DFT results

Calculations on the magnesium vanadium sulfide MgV2S6 [#12] with hybrid DFT (HSE06) yield a theoretical E_gap of 1.50 eV. Calculations on Sc3SeTe2 [#164] (-4.5% axial strain along [0001] at fixed cross-section) with sX-LDA yield a theoretical E_gap of 0.00 eV. Calculations on RhAg4 [I4/m] (+1.2% uniaxial strain along [001]) with hybrid DFT (HSE06) yield a theoretical E_gap of 0.00 eV. Calculations on Cl2FLu [#15] with DSH yield a theoretical E_gap of 8.03 eV. Calculations on BrCl2OSb [#12] with GW (G0W0@r²SCAN) yield a theoretical E_gap of 3.11 eV. Calculations on Ti2MoNi [Cmmm] with r²SCAN+rVV10 yield a theoretical E_gap of 0.00 eV. Calculations on As2In3P [#119] with DFT (LDA) yield a theoretical E_gap of 0.00 eV. In experiments on As2In3P (alloy, F-43m), the band gap is 0.7 eV (0 K, transmission edge and photoluminescence). Calculations on the La-Ta-Nb-Cu compound LaTaNbCu2 [#119] with hybrid DFT (HSE06) yield a theoretical E_gap of 0.00 eV. Calculations on K3SSc3Se2Te3 [#8] (+1.6% axial strain in the [100] direction) with LDA+SOC yield a theoretical E_gap of 0.51 eV. With GW (G0W0@r²SCAN), we obtain for the strontium zinc aluminum oxide SrZnAl2O5 [#5] a theoretical E_gap of 5.05 eV. Calculations on CdSSe5Zn5 [#8] (+2.4% shear, axes [001] and [010]) with hybrid DFT (HSE06) yield a theoretical E_gap of 2.37 eV. Calculations on C2N2NbTi3 [#65] with hybrid DFT (HSE06) yield a theoretical E_gap of 0.00 eV.